Calculated properties

PBEsol+D3(BJ) gives Cu3N [Pm-3m] a longitudinal sound velocity v$_{l}$ (polycrystalline) of 5.595 km s⁻¹, a polycrystalline shear wave velocity of 2.636 km s⁻¹ and a Debye temperature derived from elastic moduli of 375.3 K.

HSEsol+SOC predicts that Ba$_{3}$S [No. 67] has an atomic volume of 43.1 Å³ per atom.

CHGNet 0.3.0+D3(BJ) (machine-learned potential) predicts that Cd$_{3}$Hg$_{2}$S$_{5}$ [No. 44] has an atomic volume of 25.6 Å³ per atom.

AM05 gives RuCu$_{3}$Al$_{6}$ [No. 156] a calculated E$_{g}$ of 0.00 eV.

DFT (PBEsol) predicts that NbO$_{2}$ [No. 141] (+3% biaxial strain in the (001) plane) has a N(E) within ~0.2 eV of E$_{F}$ of 0.320 states/eV per atom, a strain energy per atom of 41.67 meV atom⁻¹ and a mean in-plane stress σ$_{∥}$ (positive = tensile) of 17.65 GPa.

Experiment gives unstrained HgSe (F-43m) a band gap of 0.0 eV (zero-gap material). optB88-vdW gives cinnabar-type HgSe (+1.2% shear strain between [11-20] and [1-100]) a calculated E$_{g}$ of 0.74 eV.

Experiment gives CoPt (P4/mmm) a formation enthalpy of -25 kJ/mol (thermochemical compilation). RPA@PBEsol gives CoPt [P-3m1] (remark: doubtful: it includes the strain energy of another functional's geometry) an enthalpy of formation of -0.09 eV/atom.

HSE06 hybrid DFT predicts that MoCuCo [No. 11] has a N(E) within ~0.2 eV of E$_{F}$ of 0.229 states/eV per atom.

Experimentally, C18Br2F10N2S2 (P21/c) at ambient pressure has a volume of 14.10 Å³/atom (110 K, diffraction). r2SCAN+D3(BJ) gives C18Br2F10N2S2 [P21/c] (at 2 GPa) an atomic volume of 12.5 Å³ per atom.

MACE-MPA-0 (machine-learned potential) gives K2LiCuPbO4 [Cm] a polycrystalline shear modulus in the Voigt-Reuss-Hill approximation of 13.23 GPa, a modulus of elasticity (Hill average) of 36.34 GPa, a Poisson's ratio (Voigt–Reuss–Hill average) of 0.373, a longitudinal sound velocity v$_{l}$ (polycrystalline) of 3.600 km s⁻¹, a polycrystalline shear wave velocity of 1.619 km s⁻¹ and a Debye temperature derived from elastic moduli of 218.8 K.

HSE06 hybrid DFT gives Ta$_{2}$V$_{3}$Rh [No. 166] an atomic volume of 14.8 Å³ per atom.

r2SCAN meta-GGA gives Rb$_{3}$ReO$_{4}$ [No. 44] (+1.2% uniaxial strain along [001]) an atomic volume of 22.2 Å³ per atom.

HSE06 hybrid DFT gives Cs$_{2}$GaH$_{4}$F [No. 123] (on the lattice of Cs2AlH4F) a calculated smallest valence-to-conduction band gap at the same k-point of 2.746 eV and a median energy of optical excitations of 9.654 eV.

MACE-MPA-0 (machine-learned potential) predicts that TaPt6Sb [P4/mmm] has an incompressibility of 205 GPa.

DFT (PBEsol) gives FeRh$_{4}$Zn$_{2}$Sn [No. 123] a calculated E$_{g}$ of 0.00 eV.

vdW-DF2 predicts that BaSr$_{3}$O$_{4}$ [No. 65] (remark: doubtful) has a harmonic mean of the directional hole effective masses of 1.099 mₑ.

r2SCAN meta-GGA predicts that WPt$_{4}$Ir$_{3}$ [No. 139] has a N(E) within ~0.2 eV of E$_{F}$ of 0.970 states/eV per atom.

r2SCANh predicts that Li4SnSiS6 [P1] (+3% uniaxial strain along [100]) has a calculated E$_{g}$ of 3.51 eV.

HSE06 hybrid DFT gives MgZnGa2Al2O8 [Imm2] (-1% biaxial strain in the (001) plane) a maximum distance from Mg to its first-shell neighbors of 1.961 angstrom and a perpendicular strain ε$_{⊥}$ along the (001) normal of 1.128 %.

DFT (PBEsol) gives InScZnO$_{4}$ [No. 160] (-1% biaxial strain in the (0001) plane) a calculated E$_{g}$ of 1.85 eV.

r2SCAN meta-GGA predicts that HfZr$_{2}$Ag [No. 123] (+2% biaxial strain in the (110) plane) has a N(E) within ~0.2 eV of E$_{F}$ of 0.802 states/eV per atom, a mean Fermi velocity ⟨v$_{F}$⟩ of 2.693 10⁵ m/s, a strain energy per atom of 6.466 meV atom⁻¹ and a mean in-plane stress σ$_{∥}$ (positive = tensile) of 2.456 GPa.

Experiment gives USiS (P4/nmm) a density of 8.42 g/cm³ (tetragonal, calculated from X-ray cell) and a = 3.767, c = 8.285 Å (diffraction). DFT (PBEsol) predicts that USiS [No. 129] has a density ρ of 9.179 g/cc, an avg. NN distance r$_{NN}$ of 2.645 angstrom, a unit-cell parameter a of 3.712 angstrom, a cell length c of 7.831 angstrom and a Si-site bond length averaged over the 4 nearest neighbours of 2.624 angstrom.

PET-OMat-S (machine-learned potential) predicts that MoNi$_{5}$Si$_{6}$ [No. 99] has an atomic volume of 12.1 Å³ per atom.

PBEsol+DMFT predicts that Ni$_{3}$O$_{4}$ [No. 65] (+3% biaxial strain in the (001) plane, other dimensions held) has a largest paramagnetic-state d-shell local moment at long times of 1.857 μ_B and a maximum equal-time d-shell moment of 1.899 μ_B.